crystal, space group, case, measured, functional, remark, result
Sc₆AlN₇, I4/mmm, -, -, PET-OMat-S (machine-learned potential), -, G_VRH 152.2 GPa; Young's modulus (Voigt–Reuss–Hill average) 362.9 GPa; C11 406.1 GPa; C12 67.02 GPa; C13 111.2 GPa; C33 377.0 GPa
Ba₂Mg₄PbSn₃, P-4m2, -, -, r2SCAN, -, cell volume per atom 29.5 Å^3/atom
Cu2CdSiSSe3, Cm, -, -, LDA, -, hole eff. mass (directional harmonic avg.) 0.235 mₑ
Pd₅Zn₃, Cmmm, +3% biaxial strain in the (010) plane, -, HSE06, -, average DOS within approximately ±0.2 eV of the Fermi level 0.228 states/eV per atom
CrCu₃, Pm-3m, on the lattice of CrIr3, -, BEEF-vdW, -, net magnetic moment μ 1.10 μB per atom
ZnAl₂SnN₄, Pm, -, -, r2SCAN, -, theoretical direct band gap 1.239 eV
Au₂CdSnS₄, Pmn2₁, -, -, WC, doubtful: it includes the strain energy of another functional's geometry, heat of formation -0.19 eV/atom
FeGe2, I4/mcm, -, "band gap = 0 eV (metallic, no gap)", PBEsol+SOC, -, theoretical band gap 0.00 eV
K₂TiN₂, P-3m1, -1.2% biaxial strain in the (0001) plane, -, r2SCAN, -, theoretical band gap 0.00 eV
ordered Sr₀.₂Ca₀.₈Ag, P4/mmm, -, -, HSE06, -, heat of formation -0.25 eV/atom
B₂Al₅P₇, R3m, -, -, PBEsol, -, electron effective mass m* 0.38 mₑ
K₂Au₂HfTe₄, C222, -, -, r2SCAN, -, cell volume per atom 32.4 Å^3/atom